C15 Au2Bi, neutral Bi monovacancy (VBi), Bi-rich limit, 24-atom supercell; optB86b-vdW (remark: doubtful: it includes the strain energy of another functional's geometry); defect formation energy: 1.44 eV
trigonal selenium (P3221), Bi substitutional (BiSe), 1/27 substitution; DFT (PBEsol) (remark: doubtful); substitution energy: -0.11 eV
Pb2Pd (I4/mcm), (101)-oriented surface, 9.1 Å thick; DFT (PBE); mean distance to the nearest neighbour: 2.883 Å; distance between the film's outermost nuclei: 7.372 Å; shortest distance between two atoms: 2.791 Å
niobium phosphide (I41md), (110)-oriented surface, 3.5 Å thick; PET-OMAD-S (machine-learned potential); surface energy: 2.35 J/m2
BaMn2Sb2 (I4/mmm), (101)-oriented surface, 4.2 Å thick; DFT (LDA) (remark: not the ground state); density of states within about 0.2 eV of the Fermi level: 1.008 states/eV per atom; spin polarisation near the Fermi level: -46.75 %; largest spin moment on one atom: 3.115 μB
TaNbAsP (Imm2), (010) surface, 3.4 Å film; DFT (PBEsol); electron affinity: 4.82 eV
SnSSe, sheet; RPBE (remark: doubtful); electron affinity: 5.14 eV
Co3Fe4Ni (I4/mmm), neutral Ni monovacancy (VNi), 32-atom host supercell; DFT (PBE); mean outward shift of the defect site's first shell of neighbours: -0.105 Å; largest shift of a host atom: 0.105 Å
Mg3SSe2 (P-3m1); DFT (PBEsol); computed band gap: 1.86 eV
FeNi2 (P2/m), (001)-oriented surface, 18.1 Å thick; DFT (r2SCAN) (remark: doubtful: it includes the strain energy of another functional's geometry); surface energy: 2.29 J/m2
Al4HfZrC5 (R3m), N substituting for C (site 4 of 5), 1 in 15; DFT (PBEsol); substitution energy: -3.53 eV
AlInO3 (Cc), (010)-oriented surface, 12.3 Å thick; PBE+D3; electron affinity: 4.42 eV
titanium(III) oxide (R-3c), (0001)-oriented surface, 9.2 Å thick; DFT (r2SCAN); computed band gap: 0.00 eV; vs observed: bulk Ti2O3 (R-3c): band gap 0.1 eV
rock-salt zirconium carbide; PET-OMat-S (machine-learned potential); volume: 13.1 Å³/atom; vs observed: volume 12.98 Å³/atom (298 K, diffraction)
NbSSe (P-3m1); DFT (PBE); density of states within about 0.2 eV of the Fermi level: 0.885 states/eV per atom
HfPtSe3Te, P substituting for Te (PTe) (next to 1 Hf and 2 Pt) in a sheet, 16.7% P doping; DFT (PBEsol) (remark: doubtful); work function: 5.03 eV
ferrous chloride (R-3m); DFT (LDA); net moment: 1.33 μB/atom; vs observed: saturation moment per atom 1.467 μB (single crystal, in a saturating field, 4.2 K, saturation magnetisation above the metamagnetic transition)
Ag6MgZn (P4/mmm), Al substituting for Mg (AlMg), 1/4 substitution; PET-OMat-S (machine-learned potential); substitution energy: 0.40 eV
LaSe4Y3 (Pm-3m); DFT (PBE); Poisson's ratio (Hill average): 0.338
CdPbTe2 (R-3m), (11-20)-oriented surface, 9.0 Å thick; DFT (PBE); computed band gap: 0.74 eV
beta-silicon nitride, (0001)-oriented surface, 5.8 Å thick; DFT (LDA) (remark: doubtful: it includes the strain energy of another functional's geometry); surface energy: 3.00 J/m2; vs observed: Si3N4 (phase not stated): mean surface energy 1.8 J/m² (powder, clean, not oxidised)
BaGeMg (P4/nmm), (100)-oriented surface, 4.6 Å thick; DFT (PBEsol); electron affinity: 1.81 eV
2H-copper gallium oxide, Ni substituting for Cu (NiCu), 1/8 substitution; DFT (PBE); net spin moment of the cell: 1 μB; largest spin moment on one atom: 0.623 μB
Ge3N8Si3 (P-6), C substituting for N (CN) (next to 3 Ge), 1/16 substitution; DFT (PBEsol); net spin moment of the cell: 1 μB; largest spin moment on one atom: 0.408 μB